chalcopyrite CuInSe2: theory against experiment

Bulk modulus: calculated: r2SCANh 62.1 GPa; HSE06 57 GPa; RPBE 46.1 GPa; LAK 55.7 GPa; r2SCAN+rVV10 65 GPa; vdW-DF2 42.2 GPa; LDA 68.37 GPa; r2SCAN 61.15 GPa; optB86b-vdW 57.8 GPa; rVV10 53.6 GPa; PBEsol 62.96 GPa; PBE0 58 GPa; PBE 53.39 GPa; HSEsol 64.6 GPa | expt.: 72 GPa (X-ray diffraction in a diamond anvil cell)
Mean speed of sound: calculated: r2SCAN 2.28 km/s | expt.: 2.229 km/s (polycrystal, 295 K, ultrasonic pulse-echo); 2.338 km/s
Density: calculated: PBEsol 5.786 g/cm³; r2SCAN+rVV10 5.77 g/cm³; PBE 5.492 g/cm³; r2SCAN 5.68 g/cm³; HSE06+D3 5.88 g/cm³; HSE06 5.61 g/cm³; HSEsol 5.83 g/cm³ | expt.: 5.77 g/cm³ (chalcopyrite); 5.65 g/cm³ (298 K); 5.75 g/cm³; 5.78 g/cm³ (tetragonal)
Thermal expansion at 300 K: calculated: r2SCAN 8.226 10⁻⁶/K; PET-OMAD-S (machine-learned potential) 6.849 10⁻⁶/K; PBEsol 6.625 10⁻⁶/K | expt.: 6.6 10⁻⁶/K; 8.11 10⁻⁶/K (chalcopyrite)
Formation energy: calculated: PBE+D3 -0.374 eV/atom; LDA -0.401 eV/atom; PBE0 -0.609 eV/atom; optB86b-vdW -0.4 eV/atom; PBE -0.438 eV/atom; r2SCAN -0.559 eV/atom; HSE06 -0.596 eV/atom; SG4 -0.377 eV/atom; revPBE+D3 -0.322 eV/atom; r2SCAN+SOC -0.557 eV/atom; MACE-MPA-0 (machine-learned potential) -0.449 eV/atom; PBEsol -0.41 eV/atom; RPBE -0.409 eV/atom; revPBE -0.413 eV/atom | expt.: -200 kJ/mol, or -0.52 eV/atom (formation enthalpy)
Longitudinal speed of sound: calculated: vdW-DF-cx 3.92 km/s; r2SCAN+D3 4.06 km/s; PBEsol 4.009 km/s; LDA 4.131 km/s; PBE 3.87 km/s; r2SCAN+rVV10 4.06 km/s; optB88-vdW 3.86 km/s; vdW-DF3-opt2 3.89 km/s; SCAN 4.04 km/s; revPBE+D3 3.92 km/s; vdW-DF2 3.63 km/s; revPBE 3.78 km/s; r2SCAN 4.037 km/s; rev-vdW-DF2 3.87 km/s | expt.: 3.77 km/s (diamond-like, literature experiment); 4.143 km/s (polycrystal, 295 K, ultrasonic pulse-echo)